Calculated properties

Sn4SSe3 in Pm | rev-vdW-DF2 | formation energy: -0.50 eV/atom
Ta2NbWSe8 in P2/m | PET-MAD-S 1.6 (machine-learned potential) | shear modulus (Hill average): 56.42 GPa | Young's modulus (Hill average): 125.6 GPa | Poisson's ratio (Hill average): 0.113 | longitudinal speed of sound in a polycrystal: 4.037 km/s | transverse speed of sound in a polycrystal: 2.666 km/s | elastic Debye temperature: 309.4 K
ScInSiGeO7 in P1, (001) biaxial strain, ε = +1.2% | r²SCAN+D3(BJ)-ATM | electron effective mass: 0.44 m_e
HfPtGe in F-43m, at the lattice parameters of TiPtGe | LDA | static dielectric constant: 17.8
WCu in R-3m, on the lattice of TiCu | PBEsol | density of states within about 0.2 eV of the Fermi level: 0.596 states/eV per atom | mean Fermi velocity: 5.825 10⁵ m/s
Ge4P2BrCl, sheet, +3% uniaxial strain in its plane, at right angles to a shortest lattice vector | r2SCAN | calculated band gap: 1.34 eV
SnSi2Ge3 in P3m1, +1% uniaxial strain along [0001] | optB88-vdW | density of states within about 0.2 eV of the Fermi level: 0.037 states/eV per atom
In2GeSiO7 in Cm, +3.6% biaxial strain in the (001) plane | PBEsol | lattice constant a: 6.838 Å | lattice constant b: 9.086 Å | lattice constant c: 4.698 Å | density: 5.184 g/cm³ | mean distance to the nearest neighbour: 1.772 Å | shortest distance from In to its first shell of neighbours: 2.126 Å
MgCdTe2 in P3m1, +3% shear deformation between [1-100] and [0001] | LDA | hole mass (harmonic mean over directions): 0.260 m_e | energy relative to the unstrained cell: 1.041 meV/atom | shear stress: 0.339 GPa
ZrMnCu2 in P4mm | PET-OMat-S (machine-learned potential) | formation energy: 0.03 eV/atom
CoAs in Pnma | PW91 | magnetic moment: 0.12 μB/atom
TiTaAl4 in F222 | EAM (force field) (remark: without LO-TO splitting) | highest zone-center phonon: 294 cm-1
Li8SnO6 in P6_3cm | r2SCAN | volume: 9.8 Å³/atom [experiment: Li8SnO6 (R-3): volume = 8.77 Å³/atom (diffraction)]
HfSSe, sheet | r2SCAN | electron affinity: 5.08 eV
wurtzite CdSe in P63mc | PBE | density: 5.311 g/cm³ | mean distance to the nearest neighbour: 2.687 Å | lattice constant a: 4.391 Å | lattice constant c: 7.167 Å | mean distance from the Cd site to its 4 nearest neighbours: 2.689 Å [experiment: density = 5684 kg/m³ (hexagonal, single crystal, 298 K), a = 4.298 Å (hexagonal, point group 6mm, single crystal)]
Mn2HgSeTe2 in P3m1 | PBEsol (remark: not the ground state) | density: 6.030 g/cm³ | mean distance to the nearest neighbour: 2.642 Å | lattice constant a: 4.382 Å | lattice constant c: 10.68 Å | mean distance from the Mn site to its 4 nearest neighbours: 2.655 Å